Simulation summary

[HSE06] NbS2Cl2 [C2/m]: calculated minimum direct band gap = 2.43 eV, calculated E_gap with SO coupling = 2.42 eV [experiment: band gap 1.89 eV (single crystal, 298 K, indirect, optical absorption)]
[HSE06] BaGa4O7 [P63/m]: calculated minimum direct band gap = 4.95 eV, calculated E_gap with SO coupling = 4.89 eV
[HSE06] NaBe2Ge3P7 [Pmmn]: calculated minimum direct band gap = 0.64 eV
[HSE06] BaO [P63/mmc]: calculated minimum direct band gap = 3.75 eV, calculated E_gap with SO coupling = 3.70 eV [experiment: BaO (Fm-3m): band gap 3.8 eV; BaO (NaCl type, Fm-3m): smallest direct gap 3.98 eV (single crystal, 2 K, direct gap at X point)]
[HSEsol] Hg2SO3F4 [P21/c]: calculated minimum direct band gap = 3.09 eV, calculated E_gap with SO coupling = 2.89 eV, density = 6.39 g/cm^3, energy above the convex hull of competing phases = 32 meV/atom
[r2SCAN+rVV10] Cu2MgHfTe4 [P-42m]: calculated minimum direct band gap = 1.91 eV
[HSE06] Ge5O(AsO4)6 [R-3]: calculated minimum direct band gap = 4.78 eV, calculated E_gap with SO coupling = 4.78 eV
[HSE06] AgCu2PS4 [Pmn21]: calculated minimum direct band gap = 2.60 eV
[HSE06] HfAs2O7 [Pa-3]: calculated minimum direct band gap = 6.02 eV, calculated E_gap with SO coupling = 5.98 eV
[HSE06] Rb4SrO2(O2) [Cccm]: calculated minimum direct band gap = 3.11 eV, calculated E_gap with SO coupling = 3.11 eV, density = 3.83 g/cm^3, energy above the convex hull of competing phases = 46 meV/atom
[HSE06] pyrochlore La2Sn2O7: calculated minimum direct band gap = 4.48 eV [experiment: optical gap 3.93 eV (cubic, hydrothermal powder, 13 nm crystallites, from absorption edge, UV-vis diffuse reflectance)]
[HSE06] K4Sc2S5 [P21/c]: calculated minimum direct band gap = 2.95 eV
[HSE06] Ba3BeO4 [R-3c]: calculated minimum direct band gap = 4.35 eV
[HSE06] BaCdSiTe4 [P4/nbm]: calculated minimum direct band gap = 1.89 eV, calculated E_gap with SO coupling = 1.47 eV
[r2SCAN+U] wolframite-type MgWO4 [P2/c]: calculated minimum direct band gap = 4.04 eV, calculated E_gap with SO coupling = 3.93 eV [experiment: band gap 4.06 eV (wolframite, monoclinic), optical gap 4.17 eV (at an unstated temperature, by ultraviolet–visible spectroscopy, on a sample made by solid-state reaction)]
[HSE06] fluorite-type MgF2 [Fm-3m]: calculated minimum direct band gap = 9.50 eV [experiment: MgF2 (P42/mnm): band gap 12.4 eV (reflectance)]
[HSE06] HfZr3O8 [P-1]: calculated minimum direct band gap = 5.35 eV
[HSEsol] La3MnW5ReO24 [P1]: calculated minimum direct band gap = 3.58 eV, density = 6.65 g/cm^3, energy above the convex hull of competing phases = 44 meV/atom
[HSE06] Ca2SiS4 [P21/m]: calculated minimum direct band gap = 3.86 eV
[HSE06] Ba2AlTaO6 [Fm-3m]: calculated minimum direct band gap = 5.24 eV, calculated E_gap with SO coupling = 5.14 eV, density = 7.62 g/cm^3, energy above the convex hull of competing phases = 18 meV/atom
[HSE06] LuAgS2 [P3m1]: calculated minimum direct band gap = 3.13 eV, density = 6.32 g/cm^3, energy above the convex hull of competing phases = -23 meV/atom
[HSE06] Ra2BaTe3 [P-3m1]: calculated minimum direct band gap = 2.79 eV, calculated E_gap with SO coupling = 2.18 eV, density = 5.83 g/cm^3, energy above the convex hull of competing phases = 2 meV/atom
[HSE06] Mg2Ti3O8 [P4332]: calculated minimum direct band gap = 5.34 eV, density = 3.57 g/cm^3, energy above the convex hull of competing phases = 30 meV/atom
[HSE06] CaCdTe2O8 [P2/c]: calculated minimum direct band gap = 3.48 eV